HSE06@PBE run on rh-indium oxide, (0001) face, 7.4 Å thick finished: VBM depth below vacuum = 7.7 eV; vs experimental value: In2O3 (Ia-3): ionisation energy 8.15 eV
MACE-MPA-0+D3(BJ) (machine-learned potential) run on Al4AsP3O16 (I-4) finished: bulk modulus B_0 = 19 GPa
rev-vdW-DF2 run on triclinic LiZnPTe3Se (P1, No. 1) (remark: doubtful: the cells may differ in a second way, such as a distortion that only some of them made, so their differences needn't come from the stated change) finished: cell volume per atom = 30 Å^3/atom
PET-OMat-S (machine-learned potential) run on D03 trimanganese silicide, (110) face, 8.0 Å thick finished: surface energy γ = 2.3 J/m^2
r2SCAN run on rock-salt vanadium carbide, (001) face, 6.2 Å thick finished: electron work function = 4.1 eV; vs experimental value: VC (Fm-3m): work function 3.85 eV (298 K)
PBEsol run on hexagonal RbSn2AsBr2 (P-6m2, No. 187), substitutional Cl on the Br site, site fraction 1/8 finished: calculated energy gap between occupied and unoccupied states = 0.040 eV
PBE+D3(BJ) run on CrSiTe3 (R-3), sheet, 2 layers finished: average distance from each atom to its closest neighbor = 2.522 angstrom, thickness t measured between outermost atomic centres = 10.14 angstrom, average interlayer spacing = 6.693 angstrom
LDA run on orthorhombic lead selenide (Cmcm, No. 63), substitutional Sb on the Se site, site fraction 1/12 (remark: doubtful: it includes the strain energy of another functional's geometry) finished: ΔE_sub = 1.9 eV
PBE+D3(BJ) run on hexagonal TaMoSe4 (P-6m2, No. 187), substitutional I on the Se site (next to 3 Mo), site fraction 1/16 finished: DOS within ~0.4 eV of E_F = 0.405 states/eV per atom
PET-MAD-S 1.6 (machine-learned potential) run on orthorhombic TaWN2 (Imm2, No. 44), neutral vacant Ta site, 32-atom cell, chemical potentials of the pure elements finished: formation energy E_f = -0.1 eV
PBE0@PBE run on monoclinic GeSi2N4 (P21/m, No. 11), (010) face, 5.9 Å thick finished: CBM depth below vacuum = 3.8 eV
PBEsol run on tetragonal SnSi2CGe2 (I-4m2, No. 119), (100) face, 7.3 Å thick finished: electron work function = 4.8 eV
PBE run on orthorhombic lithium sulfide (Immm, No. 71), neutral Li-on-S antisite, biaxially strained by +3.6% in the (110) plane, cell of 24 atoms finished: total spin magnetic moment of the cell = 1 μ_B, maximum spin magnetic moment on a single atom = 0.064 μ_B
PBE0@PBE run on rhombohedral PbSnSSe (R3m, No. 160), neutral Se-on-Sn antisite, periodic cell with 28 atoms finished: calculated maximum gap around the Fermi energy = 1.303 eV, calculated energy gap between occupied and unoccupied states = 1.303 eV
PBE run on monoclinic ordered Ge0.5Si0.5O2 (P21/c, No. 14), (010) face, 6.6 Å thick finished: surface energy γ = 0.8 J/m^2
PBE run on rhombohedral B2NP (R3m, No. 160), (11-20) face, 7.2 Å thick finished: CBM depth below vacuum = 4.6 eV
PET-OMat-S (machine-learned potential) run on hexagonal MoRu (P-6m2, No. 187), substitutional Fe on the Ru site, site fraction 1/18 finished: ΔE_sub = 0.4 eV
PBEsol run on rhombohedral ordered InP0.75As0.25 (R3m, No. 160), (0001) biaxial strain ε = +1% (a {111} plane of the underlying cubic structure) finished: unit-cell parameter a = 4.236 angstrom, c lattice constant = 40.73 angstrom
PBEsol run on orthorhombic Ti2N2O (Cmc21, No. 36), (010) face, 9.0 Å thick finished: CBM depth below vacuum = 2.6 eV
PBEsol run on rhombohedral PdZn (R-3m, No. 166), (11-20) face, 8.5 Å thick (remark: doubtful: it includes the strain energy of another functional's geometry) finished: surface energy γ = 1.5 J/m^2
r²SCAN+D4 run on monoclinic BiSbSeTe2 (C2/m, No. 12), two-dimensional crystal, layer count 2 finished: CBM depth below vacuum = 4.4 eV
revPBE run on β-AlGaO3, (100) face, 10.4 Å thick finished: calculated minimum vertical band gap = 2.593 eV; vs experimental value: AlGaO3 (alloy, R-3c): band gap 6.45 eV (film, XPS energy-loss onset)
PBEsol run on trigonal Al2NP (P3m1, No. 156), (11-20) face, 3.5 Å thick finished: CBM depth below vacuum = 3.2 eV
PBEsol run on TiReS4, substitutional Bi on the Re site in a sheet, -0.75% in-plane biaxial strain, 25% Bi doping finished: thickness t measured between outermost atomic centres = 3.268 angstrom, average nearest-neighbor distance at the 6-coordinate dopant site = 2.648 angstrom, change in the in-plane area per atom = 0.000 %